DFT results

Task: estimate the r2SCAN+rVV10 result for ZnRh2O4 spinel.
Answer: V/N 10.9 Å³/atom
As measured, it has a volume of 11.12 Å³/atom (diffraction).

Task: estimate the r2SCANh result for wurtzite-derived Mg2SbN3.
Answer: V/N 13.4 Å³/atom